First-principles data

Task: estimate the r²SCAN result for NbReSi in P-62m.
Answer: ΔH_f -0.56 eV/atom

Q: What does r²SCAN give for InHf3N2 in P-6m2?
A: The ΔH_f is -1.35 eV/atom.

Task: estimate the r²SCAN result for Nb2SnC MAX phase in P63/mmc.
Answer: ΔH_f -0.49 eV/atom

Task: estimate the r²SCAN result for TiRu6P4 in P-6m2.
Answer: ΔH_f -0.67 eV/atom

Task: estimate the r²SCAN result for AgGa5Se8 in P-42m.
Answer: ΔH_f -0.65 eV/atom

Q: What does r²SCAN give for CsCl-type LaCd in Pm-3m?
A: The ΔH_f is -0.38 eV/atom.

Q: What does r²SCAN give for Mn4RuGa5 in P4/m?
A: The ΔH_f is -0.24 eV/atom.

Task: estimate the r²SCAN result for low-temperature Mn4Al11.
Answer: ΔH_f -0.22 eV/atom
Experiment gives Mn4Al11 (P-1) a formation enthalpy of -318.1 kJ/mol.

Q: What does r²SCAN give for CaNiRuB2 in I-4m2?
A: The ΔH_f is -0.46 eV/atom.

Q: What does HSE give for AgClF in P21/c?
A: The ΔH_f is -0.75 eV/atom.

Task: estimate the HSE result for BaFeF4 in Cmc21.
Answer: ΔH_f -3.32 eV/atom

Task: estimate the r²SCAN result for CeTiGe3 in P63/mmc.
Answer: ΔH_f -0.74 eV/atom